cubic Na9NTe3 in #221 by WC (remark: doubtful: it includes the strain energy of another functional's geometry) → enthalpy of formation -0.6 eV atom⁻¹
TiSiGe in Fdd2 by r²SCAN → mean atomic volume 15 Å^3/atom
triclinic C18H10F2N2O4 in #2, at 3 GPa by HSE06+D3(BJ) → theoretical E_gap 0.0 eV
monoclinic Ge6Se5Te in #12 by r²SCAN → unit-cell edge length a 13.30 Å, lattice parameter b 4.036 Å, c 11.55 Å, theoretical density 5.652 g/cm^3, average nearest-neighbor distance 2.660 Å, β (conventional cell) 114.7 degrees
rhombohedral HgGaSbS in #160 by HSE06 → theoretical E_gap 0.3 eV
rock-salt indium phosphide by r²SCAN → bulk modulus B 85 GPa; vs experiment: bulk modulus = 130 GPa (6-coordinate, high-pressure phase)
cubic Ti6RhPd in #200 by HSE12s → DOS near EF (about ±0.2 eV) 1.071 states/eV per atom
Zr2GaB in R-3m, +1% biaxial strain in the (11-20) plane by SevenNet-l3i5 (machine-learned potential) → strain energy 1.633 meV atom⁻¹, average in-plane stress (tensile positive) 1.413 GPa
UPtSn in P-62m by HSE06 → DOS near EF (about ±0.2 eV) 0.379 states/eV per atom, spin polarization P close to the Fermi level 62.98 %, highest spin magnetic moment among all atomic sites 2.622 μB
Ti2GaC in R3m, -2% uniaxial strain along [1-100] by r²SCAN+SOC → DOS near EF (about ±0.2 eV) 0.299 states/eV per atom, mean Fermi velocity ⟨vF⟩ 4.666 10⁵ m/s
trigonal Cd2Al2Se3Te2 in #164, biaxial ε∥ = +3%, (0001) plane by PET-MAD-S 1.6+D3(BJ) (machine-learned potential) → mean atomic volume 28 Å^3/atom
trigonal Mg2ScAs2 in #164, biaxial ε∥ = -3%, (10-10) plane by LDA → DOS near EF (about ±0.2 eV) 0.451 states/eV per atom
Ni in Fm-3m, +1% biaxial strain in the (110) plane by LDA → orbital magnetic moment μL of the most magnetic species 0.046 μB, strain energy 2.787 meV atom⁻¹, average in-plane stress (tensile positive) 4.652 GPa
tetragonal V5Ru4Ni in #123 by r²SCAN → enthalpy of formation -0.2 eV atom⁻¹
triclinic C8H6N2O2Te4 in #2, biaxial ε∥ = -1%, (010) plane by r²SCAN+D3(BJ) → d_max from H to its first coordination shell 1.091 Å
trigonal Ca3Mg6Sb2PAs3 in #157 by PET-MAD-S 1.6 (machine-learned potential) → enthalpy of formation -1.0 eV atom⁻¹
CsCl-type calcium oxide, at 6 GPa by SCAN+rVV10 → effective mass of electrons 0.58 mₑ; vs experiment: CaO (phase not stated) at ambient pressure: electron mass = 0.68 m_e (700 to 800 K, polaron, Hall mobility)
monoclinic Cd3S2Te in #8, P1 ordering by HSE06 → mean atomic volume 29 Å^3/atom
hexagonal Ti3Pd2PtIn3 in #189 by r²SCAN → DOS near EF (about ±0.2 eV) 0.389 states/eV per atom, spin polarization P close to the Fermi level 27.51 %, highest spin magnetic moment among all atomic sites 0.613 μB
rhombohedral CaIn2CdCl6 in #146 by LDA → enthalpy of formation -1.6 eV atom⁻¹
Ta8Ru3Mg in P4/mmm by PBEsol → bulk modulus B 192 GPa
tetragonal AgCuPS4 in #82, biaxial ε∥ = -0.75%, (001) plane by r²SCAN → DOS near EF (about ±0.2 eV) 0.667 states/eV per atom, strain energy 0.342 meV atom⁻¹, average in-plane stress (tensile positive) -0.266 GPa
Cu4InSn2Sb in Pmm2 by PET-OMat-S (machine-learned potential) (remark: without LO-TO splitting) → highest-frequency Γ mode without LO–TO splitting 183 cm-1
hexagonal Li3Sb in P63/mmc, +2.4% biaxial strain in the (0001) plane by PBEsol → mean atomic volume 20 Å^3/atom; vs experiment: unstrained Li3Sb (P63/mmc): volume = 19.88 Å³/atom (diffraction)